Calculated properties

When C2N2S3 (space group Pnma) is calculated with GW (G0W0@r²SCAN), the calculated band gap is 4.79 eV.
When cubic InNb3 (space group No. 223) (+2% biaxial strain in the (001) plane, other dimensions held) is calculated with DFT-HSE06, the calculated band gap is 0.00 eV. Experiment gives unstrained InNb3 (Pm-3n) a band gap of 0 eV (a metal, no gap).
We ran HSE12s on triclinic PtNi2IrSc2 (space group No. 1) and found that its calculated band gap is 0.00 eV.
When trigonal AlGa5N4Sb2 (space group No. 156) is calculated with DFT-r2SCAN, the calculated band gap is 0.00 eV.
When orthorhombic Al2CuCo (space group No. 67) is calculated with r²SCAN+rVV10, the calculated band gap is 0.00 eV.
When tetragonal Pd8MoV (space group No. 83) (on the lattice of VMoNi8) is calculated with HSEsol, the calculated band gap is 0.00 eV.
When thortveitite-type Mg2As2O7 (space group C2/m) is calculated with DFT-PBEsol, the calculated band gap is 3.19 eV.
When Cu3Mo13 (space group Amm2) (on the lattice of Ti3Mo13) is calculated with DFT-r2SCAN, the calculated band gap is 0.00 eV.
We ran MGGAC on monoclinic PtSnTi2Se8 (space group No. 10) and found that its calculated band gap is 0.00 eV.
When tetragonal Pt2TeSe (space group No. 123) is calculated with MVS, the calculated band gap is 0.00 eV.
When Ti2CoPd (space group P4/mmm) is calculated with DFT (LDA), the calculated band gap is 0.00 eV.
We ran HSE12s on monoclinic SnCdBe4S6 (space group No. 10) (remark: doubtful: it relaxed to a cell whose proportions differ from the given one's by over 8%) and found that its calculated band gap is 1.23 eV.
We ran rSCAN on tetragonal BaSr2BN3 (space group No. 123) and found that its calculated band gap is 0.33 eV.
When tetragonal Au2PtSc3 (space group No. 123) (on the lattice of Sc3PtNi2) is calculated with DFT-HSE06, the calculated band gap is 0.00 eV.
When monoclinic Ca3BaGe4O12 (space group No. 6) (-3.6% biaxial strain in the (100) plane, other dimensions held) is calculated with DFT-HSE06, the calculated band gap is 3.85 eV.
When wurtzite cadmium telluride (space group No. 186) (+2.4% shear strain between [11-20] and [1-100]) is calculated with DFT (LDA), the calculated band gap is 0.39 eV. As measured, CdTe (wurtzite, P63mc) has a band gap of 1.53 eV (nanostructure, micro-photoluminescence).
When tetragonal AlZn2Au4 (space group No. 139) (+0.8% biaxial strain in the (001) plane) is calculated with SCAN+rVV10, the calculated band gap is 0.00 eV.
When tetragonal SnTiO4 (space group No. 119) is calculated with DD-PBE0, the calculated band gap is 4.15 eV.
We ran DFT-HSE06 on monoclinic ZnHgMg2Se3S (space group No. 8) and found that its calculated band gap is 2.22 eV.
We ran DFT-HSE06 on orthorhombic Ni5Al7 (space group No. 25) and found that its calculated band gap is 0.00 eV.
We ran HISS+SOC on monoclinic C5H8Te3 (space group No. 15) (at 4 GPa) and found that its calculated band gap is 1.01 eV.
When monoclinic Ca2SiTe4 (space group No. 10) is calculated with DFT-PBEsol, the calculated band gap is 0.00 eV.
When PuGa (space group I4/mmm) is calculated with rMS-RPBEl, the calculated band gap is 0.00 eV.
We ran TASK on rhombohedral AlInZn3S6 (space group No. 146) (on the lattice of Zn3InAlSe6) and found that its calculated band gap is 3.08 eV.